{"compound": "tetragonal BaTiO3", "space_group": "P4mm, tetragonal", "method": "revPBE+U", "calculated VBM–CBM gap [eV]": 2.3, "measured": "band gap 3.2 eV (undoped)"}
{"compound": "In2O3", "space_group": "C2/m, monoclinic", "method": "HSE06@PBE", "calculated VBM–CBM gap [eV]": 2.2, "measured": "In2O3 (Ia-3): band gap 2.61 eV"}
{"compound": "KLaTi2Se6", "space_group": "P4/mmm, tetragonal", "method": "PBE", "calculated VBM–CBM gap [eV]": 0.0}
{"compound": "Ir2ZnB2", "space_group": "I4/mmm", "system": "-3.6% biaxial strain in the (001) plane", "method": "revPBE", "calculated VBM–CBM gap [eV]": 0.0}
{"compound": "ZnY2SnS6", "space_group": "P-6m2", "method": "PW91", "calculated VBM–CBM gap [eV]": 0.0}
{"compound": "pyrite-type RuS2", "system": "at 6 gigapascals", "method": "GW (G0W0@PBEsol)", "calculated VBM–CBM gap [eV]": 0.7, "measured": "RuS2 (laurite, Pa-3) at ambient pressure: band gap 1.4 eV (approximate value)"}
{"compound": "alpha-Li3N", "method": "GW (G0W0@PBE)", "calculated VBM–CBM gap [eV]": 1.8, "measured": "band gap 2.18 eV (hexagonal alpha-Li3N, single crystal, optical measurement)"}
{"compound": "TiSnS4", "system": "sheet, in-plane εxx = εyy = -1%", "method": "HSE06", "calculated VBM–CBM gap [eV]": 0.8}
{"compound": "Ga8P5As3", "space_group": "Pm, monoclinic", "method": "HSE06@PBE", "calculated VBM–CBM gap [eV]": 1.6}
{"compound": "Na6SbAsO8", "space_group": "P23, cubic", "method": "SCAN", "calculated VBM–CBM gap [eV]": 3.2}
{"compound": "TiPd2Hg", "space_group": "Fm-3m", "method": "optB88-vdW", "calculated VBM–CBM gap [eV]": 0.0}
{"compound": "CrFePd6", "space_group": "I4mm, tetragonal", "system": "uniaxial strain ∥ [110]: +0.75%", "method": "LDA", "calculated VBM–CBM gap [eV]": 0.0}
{"compound": "AlB2-type NbB2", "system": "uniaxial strain ∥ [1-100]: +0.5%", "method": "WC", "calculated VBM–CBM gap [eV]": 0.0, "measured": "unstrained NbB2 (P6/mmm): band gap 0 eV (a metal, no gap)"}
{"compound": "alpha-Ga4GeO8", "method": "PBE+D3(BJ)", "calculated VBM–CBM gap [eV]": 2.0}
{"compound": "GaAl3PAs3", "space_group": "Cm, monoclinic", "system": "uniaxial strain ∥ [010]: +0.8%", "method": "SCAN", "calculated VBM–CBM gap [eV]": 1.7}
{"compound": "PbCdSeTe", "space_group": "P3m1", "method": "HSE06", "calculated VBM–CBM gap [eV]": 0.8}
{"compound": "BaPbTi2O6", "space_group": "Pmm2", "system": "-1.6% biaxial strain in the (010) plane", "method": "HSE06", "calculated VBM–CBM gap [eV]": 3.1}
{"compound": "YLuAl2O6", "space_group": "P-3m1, trigonal", "system": "(0001) in-plane biaxial strain of +1.6%", "method": "HSE06@PBE", "calculated VBM–CBM gap [eV]": 5.2}
{"compound": "GeSi4C5", "space_group": "I-4", "system": "on the lattice of SnSi4C5", "method": "PBE0@PBE", "calculated VBM–CBM gap [eV]": 3.0}
{"compound": "PdTaNbS6", "system": "sheet", "method": "SCAN", "calculated VBM–CBM gap [eV]": 0.0}
{"compound": "MoTe2", "system": "sheet, -2% in-plane uniaxial strain perpendicular to the shortest lattice vector", "method": "PBE", "calculated VBM–CBM gap [eV]": 0.0}
{"compound": "W3MoSe8", "space_group": "Imm2, orthorhombic", "system": "(001) in-plane biaxial strain of +1%, no out-of-plane cell relaxation", "method": "optB88-vdW", "calculated VBM–CBM gap [eV]": 0.9}
{"compound": "CrOsO6", "space_group": "P4/mbm", "method": "r²SCAN", "calculated VBM–CBM gap [eV]": 0.0}
{"compound": "BN", "space_group": "P-6m2, hexagonal", "method": "GW (G0W0@PBE)", "calculated VBM–CBM gap [eV]": 6.0, "measured": "optical gap 6.04 eV (deep-UV cryogenic micro-photoluminescence of the exciton)"}